Simulation summary

| formula | symmetry | system | functional | result | lab value |
|---|---|---|---|---|---|
| orthorhombic CsPdH4 | Cmcm | wavelength: 633, thickness: 10 | r2SCAN+rVV10 | yellowness b* 20; chroma C* 27; share of sunlight that a flat surface absorbs 69 %; share of daylight that a film 10 nm thick passes 93 %; width of the hyperbolic range of photon energy 1.84 eV | - |
| CaIn | Pm-3m | - | r2SCAN, for the best-conducting or the mean polarisation | energy of the lowest plasmon for the best-conducting or the mean polarisation 10.61 eV | - |
| hexagonal KAu3S2 | P63/mmc | - | r2SCAN meta-GGA | volume 33 Å³/atom | - |
| rhombohedral Cs4HgP2 | R-3m | temperature: 300 | Boltzmann equation in PET-MAD (on a structure that the potential relaxed and DFT didn't) | free path beyond which half of the heat is carried at 300 K by the Boltzmann equation in a learned potential 10.3 nm | - |
| tetragonal Ir2PtBe | P4mm | - | r2SCAN meta-GGA | depth of absorption at 30.4 nm by TDDFT 12.5 nm; depth of absorption at 58.4 nm by TDDFT 4.3 nm; reflectance at 30.4 nm by TDDFT 2.36 %; reflectance at 58.4 nm by TDDFT 28.8 % | - |
| Rb4Sb2O5 | C2/m | - | r2SCAN meta-GGA | net magnetic moment 0.0 μB/atom | - |
| trigonal YCd2InS4 | P-3m1 | - | HSE06 hybrid DFT | volume 26 Å³/atom | - |
| monoclinic PdZr2SeS3 | Pm | - | r2SCAN meta-GGA | hole mass in the heaviest direction 2.89 mₑ; density-of-states mass of the holes 1.18 mₑ; holes' distance to the next band at their edge 0.08 eV; holes' least distance to the next band, among the states near their edge 0.08 eV | - |
| orthorhombic magnesium silicide | Pnma | - | r2SCAN meta-GGA | volume 20 Å³/atom | Mg2Si (Fm-3m): volume 21.34 Å³/atom (diffraction) |
| NaGeNS | Pmn21 | - | r2SCAN+rVV10 with independent particles and HSE06's gap | electronic permittivity by independent particles 4.56; limiting solar efficiency of a film 500 nm thick 17.9 %; absorption coefficient at 589 nm 1.26 per μm | - |
| tetragonal Zr4ReGa3 | I4/mcm | - | DFT (PBE) | formation energy -0.5 eV/atom | - |
| monoclinic Sn5SiO4(PO4)2 | Cc | - | r2SCAN+rVV10 | density 4.49 g/cm³; cohesive energy 5.21 eV/atom | - |